DFT results

compound  space group  system  functional  remark  theoretical band gap [eV]  measured
GeSi3C3Sn  Pmm2  -  TPSS  -  0.00  -
nickeline (NiAs)  P63/mmc  -1% biaxial strain in the (10-10) plane  PBE  -  0.00  unstrained NiAs (niccolite, P63/mmc): band gap = 0 eV (metallic, no gap)
Pb2SSe  Pmm2  -  HSE03  -  0.78  PbS0.5Se0.5 (alloy, Fm-3m): band gap = 0.33 eV (300 K)
TiAgSc2N4  P-6m2  -1% biaxial strain in the (0001) plane  SCAN  -  0.00  -
AlSc2YN4  R3m  -  PBE+D2  -  0.25  -
GeSi7  Pm  +2.4% uniaxial strain along [001]  PBEsol  -  0.00  -
ZrAl2SrO6  R32  -  B3LYP  -  5.38  -
Ba3Ga3Si2TaO14  P321  -  PBEsol  -  3.89  -
Sn3GeS8  P2/m  on the lattice of Sn3GeSe8  HSE06  -  1.53  -
Li2CdGe  P-6m2  -  PBEsol  -  0.00  -
Pd3Rb2Se4  Fddd  -  PBEsol0  -  2.51  -
trigonal tellurium  -  +3% shear strain between [1-100] and [0001]  LDA  doubtful: the gap is so narrow that the bands may be crossed or inverted  0.02  unstrained Te (P3121): band gap = 0.33 eV (0 K)
PbTl2Se3  C2/m  -  PBEsol  -  0.00  -
Ca2OF2  Cmmm  -  GLLB-SC  -  6.73  -
carbon dioxide  Ima2  -  PBEsol+D3  -  7.11  -
MoWS2Se2  P3m1  +4.5% biaxial strain in the (0001) plane  rSCAN  -  0.26  MoWS2Se2 (alloy, P63/mmc): optical gap = 1.74 eV (nanostructure, UV-Vis absorbance)
ScGaO3  Cm  -  HSE06  -  4.49  -
Sc2ZnAl  P4/mmm  -  PBEsol  -  0.00  -
BiSb3Se6  Cm  -  r²SCAN+rVV10  doubtful: the gap is so narrow that the bands may be crossed or inverted  0.02  -
B2 YRh  Pm-3m  at 8 GPa  PBE  -  0.00  -
AuAgCo2  P-6m2  +1.5% uniaxial strain along [1-100]  r2SCAN  -  0.00  -
SiGeO4  Cmmm  -  HSE06  -  4.33  -
Sn3STe2  P-3m1  -2% uniaxial strain along [0001]  PBEsol  -  0.00  -
Ge2Sb2Se5  Cm  -  HSE06  -  0.22  -